Simulation summary

Crystal, Space group, System, Functional, Remark, Top optical phonon [cm-1], experimental value
LiRuF₆, P312, -1.2% (0001) biaxial strain, r2SCAN meta-GGA, without LO-TO splitting, 658, -
CaMg2P2, P-3m1, -, r2SCAN meta-GGA, without LO-TO splitting, 330, -
Sr₂Cu₂CdO₂S₂, I4/mmm, -, DFT (PBEsol), without LO-TO splitting, 640, -
BaMg₂S₃, Immm, -, DFT (PBEsol), without LO-TO splitting, 344, -
Ca₈N₂Bi₂TeSe, Amm2, -, DFT (PBEsol), without LO-TO splitting, 457, -
PtAu3, C2/m, +2.4% biaxial strain in the (001) plane, r2SCAN meta-GGA, without LO-TO splitting, 153, -
MgLaNi₂As₂, P-3m1, -, DFT (PBEsol), without LO-TO splitting, 287, -
GaAl₃As₃Sb, Cm, -1.5% (100) biaxial strain, DFT (PBEsol), without LO-TO splitting, 361, -
HfSn₂O₆, P-31m, uniaxially strained by +2.4% along [0001], N12, without LO-TO splitting, 708, -
cadmium selenide (CdSe), Fm-3m, at p = 0.5 GPa, r2SCAN meta-GGA, without LO-TO splitting, 95, "CdSe (wurtzite, P63mc) at ambient pressure: zone-centre TO phonon 171 cm⁻¹ (A1, Raman spectroscopy)"
LiScCuAl, F-43m, same cell size and shape as LiScAuAl, HSE06 hybrid DFT, without LO-TO splitting, 387, -
Cs₂WOCl₅, I4mm, -, r2SCAN meta-GGA, without LO-TO splitting, 971, -
Hf₂PtS₆, P-3m1, -, r2SCAN+D3(BJ), without LO-TO splitting, 341, -
Y2GaSb4, P-4m2, -, PET-OMAD-S (machine-learned potential), without LO-TO splitting, 191, -
PtCuPS2, Cmc21, -, DFT (PBEsol), without LO-TO splitting, 471, -
Ti3SSe5, P3m1, -, GFN1-xTB (tight binding), doubtful: it relaxed to a cell whose proportions differ from the given one's by over 8%; without LO-TO splitting, 275, -
Ta3Sn, Cmcm, -, DFT (PBEsol), without LO-TO splitting, 210, -
trirutile zinc tantalate, -, "+3% strain along the [001] axis, no transverse cell relaxation", r2SCAN meta-GGA, without LO-TO splitting, 870, -
HgIn₄P₄S, R3m, -, SevenNet-0+D3(BJ) (machine-learned potential), without LO-TO splitting, 339, -
Sr2CuZnN, P4/mmm, -, HSE06 hybrid DFT, without LO-TO splitting, 565, -
LaSc₃S₄, Pm-3m, +1.5% (001) biaxial strain, HSE06 hybrid DFT, without LO-TO splitting, 391, -
Cd2ScPd2, C2/m, -, DFT (PBEsol), without LO-TO splitting, 223, -
Al₃Co₂, P-3m1, -, r2SCAN meta-GGA, without LO-TO splitting, 394, -
Sc₂Pd₃Pt, R-3m, -, DFT (PBEsol), without LO-TO splitting, 316, -
CdZn2Se3, P3m1, at 1.5 GPa, r2SCAN meta-GGA, without LO-TO splitting, 236, -
LaMnAs, P4/nmm, -, rVV10, without LO-TO splitting, 236, -
scheelite-type barium tungstate, -, -, r2SCAN meta-GGA, without LO-TO splitting, 938, "highest zone-centre phonon 926 cm⁻¹ (scheelite, single crystal, 300 K, Raman scattering)"
TiNb₂Mn, Immm, -, HSE06 hybrid DFT, without LO-TO splitting, 275, -
BiNO₂F₆, Cmmm, -, HSE06+D3, without LO-TO splitting, 2605, -
WRu₃, P6₃/mmc, same cell size and shape as TaRu₃, r2SCAN meta-GGA, without LO-TO splitting, 224, -
LaOsSi3, I4mm, -, HSE06 hybrid DFT, without LO-TO splitting, 405, -
Sr₃MgN, Pm-3m, -, HSE12+SOC, without LO-TO splitting, 198, -